- MoW3Se8, 2D sheet, in-plane εxx = εyy = +3%: DFT (PBEsol) IP 5.3 eV
- Cs2Al2Br3Cl3 (Fmm2), keeping the Cs2Tl2Br3Cl3 lattice: DFT (PBEsol) (remark: doubtful: a control may not isolate what it is meant to, or may not be quite as described) harmonic mean of the directional hole effective masses 1.174 mₑ
- Zn6GaAl3O12 (Cm), +2% uniaxial strain along [001]: PBE0 calculated direct gap Eg,dir 3.892 eV
- Al6P5As (P3m1): PW91 harmonic mean of the directional hole effective masses 0.389 mₑ
- MgZrO3 (Cm), -3.6% biaxial strain in the (001) plane: GLLB-SC harmonic mean of the directional hole effective masses 1.585 mₑ
- Sc2GaAlN4 (Imm2): DFT (PBEsol) unit cell dimension a 4.361 Å, lattice parameter b 4.370 Å, c-axis length 17.10 Å, density 4.946 g/cm³, nearest-neighbor distance averaged over all atoms 2.082 Å, shortest Sc–neighbor distance in the first coordination shell 2.091 Å
- CdHg5Se6 (C2): DFT-LDA (remark: doubtful: it relaxed to a cell whose proportions differ from the given one's by over 8%) formation enthalpy -0.3 eV per atom
- Cd5SnS5Se (P3m1), pressure: 0.5 GPa: r2SCAN+rVV10 calculated direct gap Eg,dir 1.130 eV
- Co2AgCu2 (R-3m): EAM (force field) c44 28.82 GPa, polycrystalline Poisson's ratio ν (Hill average) 0.371, longitudinal wave speed cL in a polycrystal 4.425 km s⁻¹, isotropic aggregate VS 2.005 km s⁻¹, ΘD (elastic) 286.9 K
- VSSe, 2D sheet, in-plane εxx = εyy = +1%: r2SCAN meta-GGA calculated VBM–CBM gap 0.4 eV
- LiMg2Ge (Fm-3m): r2SCAN meta-GGA density of states N(E) averaged over approximately EF ± 0.2 eV 0.452 states/eV per atom, Fermi velocity averaged over the Fermi surface 8.190 10⁵ m/s
- calcite-type gallium borate (R-3c), biaxially strained by +3% in the (0001) plane: DFT (PBEsol) strain perpendicular to the (0001) plane -2.226 %
- Bi2O2Se (R3m): MACE-MPA-0 (machine-learned potential) (remark: doubtful: it includes the strain energy of another functional's geometry) formation enthalpy -0.9 eV per atom; vs measured: Bi2O2Se (I4/mmm): formation enthalpy = -438 kJ/mol (give or take 0.035, at 298 K, from decomposition pressures)
- IrNiGeSi (P4mm): DFT (PBEsol) formation enthalpy -0.4 eV per atom
- TaMo (Cmmm): WC density of states N(E) averaged over approximately EF ± 0.2 eV 0.658 states/eV per atom, Fermi velocity averaged over the Fermi surface 7.057 10⁵ m/s
- HfZrW2Cr2 (Imm2), +1.6% uniaxial strain along [010]: DFT (PBEsol) unit cell dimension a 5.087 Å, lattice parameter b 5.353 Å, c-axis length 7.199 Å, density 12.56 g/cm³, nearest-neighbor distance averaged over all atoms 2.695 Å, shortest W–neighbor distance in the first coordination shell 2.577 Å
- SnSi5C6 (P3m1), +1.5% uniaxial strain along [11-20]: GFN1-xTB (tight binding) calculated direct gap Eg,dir 2.525 eV
- MnP-type FeAs (Pnma): PET-OMat-S (machine-learned potential) formation enthalpy -0.2 eV per atom; vs measured: formation enthalpy = -43.51 kJ/mol, or -0.2255 eV/atom (westerveldite, 298.15 K)
- Nb2O5 (Cmmm), +2% uniaxial strain along [001], other dimensions held: PET-OMAD-S (machine-learned potential) strain-induced change in total energy 10.29 meV per atom, axial stress under uniaxial loading (tensile positive) 11.60 GPa
- Mn2AsP2 (P63/mmc), +2.25% (11-20) biaxial strain, out-of-plane dimension fixed: rev-vdW-DF2 density of states N(E) averaged over approximately EF ± 0.2 eV 0.756 states/eV per atom, strain-induced change in total energy 11.52 meV per atom, average of the two in-plane principal stresses (tension taken as positive) 6.037 GPa
- VSe (Cmcm), +1% biaxial strain in the (001) plane: DFT (PBEsol) volume per atom 17 A^3/atom; vs measured: unstrained VSe (P63/mmc): volume = 16.59 Å³/atom (diffraction)
- Ba2TiPbO6 (Amm2), biaxially strained by +0.75% in the (001) plane: r2SCAN meta-GGA strain-induced change in total energy 1.161 meV per atom, average of the two in-plane principal stresses (tension taken as positive) 1.958 GPa
- PbCdSe2 (P3m1): DFT-LDA (remark: doubtful) average electron effective mass 0.12 mₑ
- L10 PdZn (P4/mmm): MACE-MPA-0 (machine-learned potential) volume per atom 14 A^3/atom; vs measured: volume = 14.06 Å³/atom (diffraction)